First-principles data

As measured, ZnGeN2 (Pna21) has a volume of 11.40 Å³/atom (diffraction).
Task: estimate the r2SCAN result for orthorhombic ZnGeN2.
Answer: volume 11.3 Å³/atom

Task: estimate the r2SCAN+D3 result for (HF)3(NF3) in R3.
Answer: calculated band gap 7.53 eV

Task: estimate the r2SCAN+rVV10 result for CsPa2S6 in P4/mmm.
Answer: least plasma energy over polarisations 2.30 eV, share of sunlight that a flat surface absorbs 75 %, plasmonic quality −ε1/ε2 at 633 nm 0.00, reflectance at 633 nm 28 %, transmittance of daylight through a film 200 nm thick 1 % and contrast of the reflectance between polarisations at 633 nm 0 points

Task: estimate the r2SCAN+rVV10 result for Ti3PtN in P4/mbm.
Answer: volume 13.5 Å³/atom

Q: What does PBE give for HfBeB in P-6m2?
A: The volume is 11.3 Å³/atom.

Q: What does HSE06 give for LaBr4O2(ClO2) in P-1?
A: The calculated least direct gap is 2.41 eV.

Task: estimate the HSE06 result for SrYInTe3 in C2/m.
Answer: calculated least direct gap 1.13 eV, density 5.35 g/cm³ and energy above competing phases 46 meV/atom

Q: What does r2SCAN give for TlCuZrS3 in Cmcm (remark: without LO-TO splitting)?
A: The top optical phonon is 341 cm-1.

Task: estimate the r2SCAN+D4 result for AuICl2 in C2/m.
Answer: density 5.38 g/cm³

Task: estimate the vdW-DF-cx result for Ge6HBr5 in P3m1.
Answer: net moment 0.00 μB/atom

Experimentally, YSBr (Pmmn) has a density of 3.79 g/cm³ (FeOCl type, X-ray density).
Q: What does rev-vdW-DF2 give for YSBr in Pmmn?
A: The density is 3.79 g/cm³ and the energy above competing phases is 1 meV/atom.

Q: What does the Bethe-Salpeter equation (on r2SCAN's bands, from G0W0's gap) give for CsB(OH)4·2H2O in Cc (gap: G0W0)?
A: The calculated photon energy of the first bright exciton (counted from G0W0's gap) is 8.29 eV.

Task: estimate the the Bethe-Salpeter equation (on r2SCAN's bands) result for (NO2)NO2Cl2F4 in P1.
Answer: splitting between the lowest singlet and triplet excitons 1018.4 meV and binding energy of the lowest singlet exciton by the Bethe-Salpeter equation 3.322 eV

Task: estimate the r2SCAN+rVV10 result for TlAg2AlSe4 in I-4.
Answer: energy of formation -0.46 eV/atom

Task: estimate the r2SCAN result for Cu3Ga3Se4Br4 in P-4.
Answer: energy of formation -0.66 eV/atom

Task: estimate the PBEsol result for Li2SrCu2As2 in R-3m.
Answer: density 5.20 g/cm³ and states at Fermi level 0.17 per eV per atom

Task: estimate the r2SCAN result for Ca2ThS3 in P-3m1.
Answer: least plasma energy over polarisations 0.24 eV, share of sunlight that a flat surface absorbs 59 % and transmittance of daylight through a film 200 nm thick 4 %

Q: What does r2SCAN give for RaBaSn2O6 in P-6m2?
A: The mean electron mass is 0.27 m_e.

Task: estimate the r2SCAN, for the best-conducting or the mean polarisation result for LiIrO3 in R3c.
Answer: energy of the lowest plasmon for the best-conducting or the mean polarisation 1.99 eV

Q: What does r2SCAN, for the best-conducting or the mean polarisation give for LiMg4Au5Ge5 in Imm2?
A: The energy of the lowest plasmon for the best-conducting or the mean polarisation is 2.53 eV.

Task: estimate the r2SCAN+rVV10 result for CaLa3SnSe3 in Pm-3m.
Answer: volume 29.9 Å³/atom

Task: estimate the r2SCAN result for NaAlF4 in Cmcm.
Answer: density 2.95 g/cm³, energy above competing phases 2 meV/atom and cohesive energy 4.98 eV/atom

Q: What does r2SCAN, at 0 K, by one route give for Sr2BiNbO6 in R3?
A: The spontaneous polarisation is 62.5 μC/cm².

Task: estimate the PBE result for CaYAu2 in Fm-3m (wavelength: 633, thickness: 10).
Answer: chroma C* 11, share of sunlight that a flat surface absorbs 36 %, transmittance of daylight through a film 10 nm thick 53 %, width of the hyperbolic range of photon energy 0.00 eV and contrast of the reflectance between polarisations at 633 nm 0 points

Task: estimate the r2SCAN+rVV10 result for LaBi3As4 in Pm-3m.
Answer: density 8.03 g/cm³, energy above competing phases 85 meV/atom and cohesive energy 3.42 eV/atom

Q: What does PBEsol against the same mixture give for Nd3ZrSb5 in P63/mcm (compare: mixture)?
A: The energy in PBEsol above the mixture of its competing phases is -4 meV per atom.

Q: What does r2SCAN give for Na3H3Se2S in P3m1?
A: The change of the mean refractive index with pressure is 23.54 10⁻³ per GPa, the largest acousto-optic figure of merit for longitudinal sound is 18.72 10⁻¹⁵ s³/kg and the largest Brillouin figure n⁷p²/ρv is 437.4 10⁻⁹ m² s/kg.

Task: estimate the r2SCAN result for Ag3AsBr6 in C2/m.
Answer: energy of formation -0.43 eV/atom

Q: What does G0W0 from r2SCAN give for CaSnTeO6 in P312?
A: The least direct gap by G0W0 from r2SCAN is 5.70 eV and the excess of the least direct gap over the band gap by G0W0 from r2SCAN is 0.29 eV.

When BaTiO3 (P4mm) is measured, the highest zone-centre phonon is 515 cm⁻¹ (single crystal, Raman).
Task: estimate the HSE06 result for tetragonal BaTiO3 (remark: without LO-TO splitting).
Answer: top optical phonon 585 cm-1

Task: estimate the r2SCAN result for Ga4Ge3O12 in C2/m.
Answer: net moment 0.00 μB/atom

Task: estimate the r2SCAN, of the electrons alone result for NaCu3Te2 in C2/m.
Answer: refractive index 3.047